BeZnSeTe [R3m], +4.5% uniaxial strain along [1-100], other dimensions held / DFT-PBEsol / strain energy per atom: 14.08 meV per atom / uniaxial stress (tension positive): 4.654 GPa
CsNaMg2As2 [#99] / DFT-PBEsol / θ_D from elastic constants: 200.9 K
AlGaSe2 [#8] / DFT (LDA) / orientationally averaged effective hole mass (harmonic average): 0.632 m₀
MgGe2Zn2O5 [#160] / DFT-PBEsol (remark: without LO-TO splitting) / highest-frequency Γ mode without LO–TO splitting: 573 cm-1
Li2TlAlSe4 [#82] / DFT-PBEsol / static ε_r: 10.5
Ga5NAs4 [#160] / DFT (LDA) / DOS within ~0.2 eV of E_F: 0.073 states/eV per atom
CsAgSnCl6 [P312], +4.5% shear strain between [11-20] and [1-100] / DFT (LDA) / strain energy per atom: 0.674 meV per atom / shear stress: 0.156 GPa
CaY3Pt4Cd2 [#5] / DFT-PBEsol / DOS within ~0.2 eV of E_F: 0.540 states/eV per atom
Ti6MoWGe4 [#12] / DFT-PBEsol (remark: without LO-TO splitting) / highest-frequency Γ mode without LO–TO splitting: 331 cm-1
Fe2CoGe [P4/mmm] / DFT-PBEsol (remark: doubtful: the cell and its end members may not have kept one structure) / mixing energy relative to Fe3Ge and Co3Ge in the Pm-3m structure: -14.86 meV per atom
TiW2MoSi8 [#47] / DFT-r2SCAN / formation energy: -0.37 eV per atom
Mg5ZnTe6 [#162], +2% uniaxial strain along [0001], other dimensions held / DFT-r2SCAN (remark: without LO-TO splitting) / highest-frequency Γ mode without LO–TO splitting: 282 cm-1
CsCl-type VRu / OFR2 / DOS within ~0.2 eV of E_F: 1.595 states/eV per atom / mean carrier speed at the Fermi energy: 3.026 10⁵ m/s
SrLaZn3In [#156] / MACE-MPA-0 (machine-learned potential) / lowest zone-center optical phonon frequency (negative if imaginary): 57.60 cm-1
Ti6PtAu [#200] / rSCAN / DOS within ~0.2 eV of E_F: 1.062 states/eV per atom
K2Y2SeS3 [Cm] / PET-OMat-S (machine-learned potential) / shear sound speed (polycrystalline): 2.637 km/s / θ_D from elastic constants: 289.4 K
SrBe2N2 [#140] / LAK / volume: 12.1 A^3/atom [experimental value: volume 11.93 Å³/atom (diffraction)]
BaGaN [#129] / DFT-PBEsol / ρλ figure of merit for c-axis transport: 48.79 10⁻¹⁶ Ω m²
Ba2BiNbO6 [#12] / AM05 (remark: doubtful) / orientationally averaged effective hole mass (harmonic average): 0.391 m₀
LiAgTa2O6 [#146] / DFT-HSE06 / frequency of the highest optical mode at Γ in the computed cell: 942.5 cm-1 / mixing energy relative to LiTaO3 and AgTaO3 in the R3c structure: 26.17 meV per atom
GaB2N2P [P3m1] / DFT (LDA) / volume: 10.3 A^3/atom
Mg2TaN3 [#12] / DFT-r2SCAN / one-third of the trace of the high-frequency dielectric tensor: 7.301 / n_∞ (orientational average): 2.702
Ti2Co [#140] / PBEsol+DMFT / calculated bandgap energy: 0.00 eV [experimental value: Ti2Co (Fd-3m): band gap 0 eV (a metal, no gap)]
BaLaCu2As2 [#164] / DFT-HSE06 / calculated bandgap energy: 0.00 eV
Y3GaC [Pm-3m] / DFT-PBEsol / D_calc: 5.211 g/cc / mean nearest-neighbour distance: 2.602 Å / a: 4.807 Å / ⟨d_NN⟩ (Y site, 2-fold coordination): 2.403 Å
BAl2PAs2 [I-4m2] / DFT-PBEsol / formation energy: -0.18 eV per atom
K6B2AsP3 [#1] / DFT-r2SCAN / calculated bandgap energy: 2.00 eV
AgMnAlTe3 [#8] / DFT-PBEsol (remark: not the ground state; without LO-TO splitting) / highest-frequency Γ mode without LO–TO splitting: 319 cm-1
YNiGa2 [R-3m] / r2SCAN+rVV10 / DOS within ~0.2 eV of E_F: 0.529 states/eV per atom / mean carrier speed at the Fermi energy: 4.680 10⁵ m/s / isotropically averaged Drude plasma energy: 4.675 eV / basal-plane Drude plasma energy ħω_p: 5.354 eV / ħω_p,c: 2.867 eV / direction-averaged resistivity scaling figure of merit (ρ_0λ): 13.56 10⁻¹⁶ Ω m²
SrTaNO2 [P4mm] / SevenNet-0+D3(BJ) (machine-learned potential) / lowest zone-center optical phonon frequency (negative if imaginary): 88.28 cm-1
Rb2PbZnF6 [#225], at 2.5 GPa / HSE06+BSE / binding energy of the lowest zero-momentum exciton: 1.153 eV / photon energy of the first optically allowed exciton resonance: 5.219 eV / n(589 nm) with excitonic effects: 1.713
niobium(IV) oxide [#205] / MACE-MPA-0 (machine-learned potential) / volume: 11.2 A^3/atom [experimental value: NbO2 (I41/a): volume 11.72 Å³/atom (diffraction)]